Computed values

We ran PBEsol on orthorhombic NbMoIr2Co4 [Cmmm] and found that its volume is 12.5 Å³/atom.

We ran MS2 on SiC [P-4m2] (+1% biaxial strain in the (001) plane) and found that its volume is 10.7 Å³/atom. In experiments on unstrained SiC (R3m), the volume is 10.33 Å³/atom (diffraction).

We ran MEAM (force field) on Co3Ni [Pm-3m] (at 8 GPa) and found that its volume is 10.6 Å³/atom.

We ran PBEsol on cubic Sc2AsSb [Fd-3m] and found that its volume is 22.1 Å³/atom.

We ran MACE-MPA-0 (machine-learned potential) on Mg2Zn3O5 [Imm2] (-4.5% biaxial strain in the (001) plane) and found that its volume is 11.9 Å³/atom.

When rhombohedral SrVSb2 [R-3m] is calculated with PBEsol, the volume is 26.4 Å³/atom.

We ran PBEsol+SOC on ScPd2Sb [P63/mmc] and found that its volume is 18.2 Å³/atom.

When tetragonal Ce3Ni2B2N3 [I4/mmm] ((001) plane strained biaxially by -1%) is calculated with r2SCAN, the volume is 12.6 Å³/atom. Experiment gives unstrained Ce3Ni2B2N3 (I4/mmm) a volume of 13.01 Å³/atom (diffraction).

We ran PET-OMat-S (machine-learned potential) on tetragonal Ca4Bi2O [I4/mmm] ((100) plane strained biaxially by +4.5%) and found that its volume is 28.9 Å³/atom.

When TiCoCuNi [F-43m] is calculated with revTPSS, the volume is 11.7 Å³/atom.

We ran LDA on gray selenium (remark: doubtful: it relaxed to a cell whose proportions differ from the given one's by over 8%) and found that its volume is 22.8 Å³/atom. In experiments on it, the volume is 27.10 Å³/atom (diffraction).

When tetragonal Au5Al [P4/mmm] ((001) plane strained biaxially by +0.8%) is calculated with HSE06 (remark: doubtful: it relaxed to a cell whose proportions differ from the given one's by over 8%), the volume is 17.1 Å³/atom.

When trigonal NbMo2S3Se3 [P3m1] (+0.5% strain applied along the [1-100] axis) is calculated with GFN1-xTB (tight binding) (remark: doubtful: it relaxed to a cell whose proportions differ from the given one's by over 8%), the volume is 18.0 Å³/atom.

We ran rMS-RPBEl on orthorhombic Nb3Al4 [Immm] and found that its volume is 16.7 Å³/atom.

We ran AM05 on tetragonal Mg4ZnSeTe4 [I-4m2] and found that its volume is 31.3 Å³/atom.

When WAl8 [I4/mmm] is calculated with r2SCAN, the volume is 15.6 Å³/atom.